1. Hf2MoNi (P4/mmm), on the lattice of Hf2MoPd: PBEsol (remark: doubtful: differences from other cells or methods may come from unequal k-meshes, smearings or other settings) lowest optical phonon at the zone centre (negative if imaginary) 71.14 cm⁻¹
2. LuRhAu2 (P4/mmm, no. 123): HSE06 formation energy -0.80 eV per atom
3. Ba2RuAlO6 (Fm-3m): HSE06 (remark: not the ground state) lattice constant a 7.866 Å, density 6.806 g/cm³, mean distance to the nearest neighbour 2.129 Å
4. SrMg5P4 (P-3m1): r2SCAN lowest optical phonon at the zone centre (negative if imaginary) 87.45 cm⁻¹, mean electronic relative permittivity 7.341, long-wavelength refractive index (mean over directions) 2.709
5. Al3BN2Sb2 (P3m1): rMS-RPBEl formation energy -0.23 eV per atom
6. Mg2SiGeSb4 (I-4, no. 82): B1WC calculated band gap 1.22 eV
7. ZnIn2GeO6 (R-3, no. 148): LAK calculated smallest direct gap 2.284 eV
8. CsKH2S2 (Pm, no. 6): PBEsol highest zone-centre vibration of the computed cell 2564 cm⁻¹, energy of mixing from KHS and CsHS in the R3m structure 22.12 meV/atom
9. Cu2As (Fm-3m, no. 225): MACE-MPA-0 (machine-learned potential) volume 15.7 Å³ per atom; vs expt.: Cu2As (P4/nmm): volume 14.21 Å³/atom (diffraction)
10. InAl2N3 (Imm2): HSE06+BSE refractive index at 589 nm with excitons 2.407
11. Sc2TeSe3 (P1): r2SCAN (remark: without LO-TO splitting) highest zone-center phonon 282 cm⁻¹
12. Na3Cd2Cl7 (I4/mmm, no. 139): r²SCAN+D3(BJ) electron effective mass 0.48 electron masses
13. Ti2Mo2Se5Te3 (P3m1, no. 156): rVV10 lowest optical phonon at the zone centre (negative if imaginary) 12.17 cm⁻¹
14. niobium monoxide (NbO) (Pm-3m, no. 221), +3% equibiaxial strain in (110), other strain components zero: HSE06 lowest optical phonon at the zone centre (negative if imaginary) 87.65 cm⁻¹
15. In2Al3N5 (I-4m2, no. 119): PET-OMAD-S (machine-learned potential) formation energy -0.84 eV per atom
16. Te2Se (R3m, no. 160), -1% (0001) biaxial strain: r²SCAN+D3(BJ) strain normal to the (0001) plane 0.786 %
17. CaAlGeH (P3m1, no. 156): PBE0 volume 17.7 Å³ per atom
18. Co4Pt5 (I4/mmm, no. 139): PBEsol magnetic moment 1.02 μB per atom
19. CoNi2InSb (P3m1, no. 156): PET-OMat-S (machine-learned potential) elastic constant C44 52.01 GPa, Poisson's ratio (Hill average) 0.327, longitudinal speed of sound in a polycrystal 4.669 km/s, transverse speed of sound in a polycrystal 2.365 km/s, elastic Debye temperature 315.1 K
20. Co4Pd (Immm, no. 71): LDA magnetic moment 1.40 μB per atom
21. V2GaC (P63/mmc), +3% biaxial strain in the (0001) plane: MS-PBEl density of states within about 0.2 eV of the Fermi level 0.606 states/eV per atom, energy relative to the unstrained cell 17.33 meV/atom, mean in-plane stress, positive in tension 7.450 GPa
22. HfZr3Pt8 (Immm, no. 71): r2SCAN density 16.01 g/cm³, mean distance to the nearest neighbour 2.796 Å, lattice constant a 4.905 Å, lattice constant b 8.681 Å, lattice constant c 9.808 Å, mean distance from the Pt site to its 10 nearest neighbours 2.863 Å
23. MgZrRuAg (P4mm, no. 99): r2SCAN density 7.498 g/cm³, mean distance to the nearest neighbour 2.764 Å, lattice constant a 3.242 Å, lattice constant c 6.835 Å, mean distance from the Ag site to its 14 nearest neighbours 3.112 Å
24. CdAlAsS (R3m, no. 160): TASK hole mass (harmonic mean over directions) 0.344 m_e
25. B2AsN (P-4m2, no. 115), +1.5% (001) biaxial strain: rev-vdW-DF2 volume 9.9 Å³ per atom
26. W2Nb2GeSi7 (P4mm): SOGGA11 density of states within about 0.4 eV of the Fermi level 0.266 states/eV per atom
27. Ca2Rh3As (R-3m): r2SCAN volume 17.5 Å³ per atom
28. CsPbGaCl6 (P312, no. 149): MACE-MPA-0+D3(BJ) (machine-learned potential) lowest optical phonon at the zone centre (negative if imaginary) -34.69 cm⁻¹
29. MgAl2HfO6 (R3): PBEsol volume 9.7 Å³ per atom
30. aluminum oxide (Al2O3) (P63/mmc, no. 194), under an applied pressure of 8 GPa: r2SCAN (remark: without LO-TO splitting) highest zone-center phonon 910 cm⁻¹; vs expt.: Al2O3 (corundum, R-3c) at ambient pressure: highest zone-centre phonon 751 cm⁻¹ (ceramic, Raman backscattering)
31. cobalt distannide (CoSn2) (I4/mcm, no. 140): r²SCAN+SOC density of states within about 0.2 eV of the Fermi level 0.449 states/eV per atom
32. ScYO3 (P21/m, no. 11): r2SCAN density 4.320 g/cm³, mean distance to the nearest neighbour 2.074 Å, lattice constant a 5.179 Å, lattice constant b 3.413 Å, lattice constant c 7.914 Å, β of the conventional cell 92.24 °; vs expt.: ScYO3 (perovskite, Pnma): density 4.931 g/cm³ (from unit-cell volume)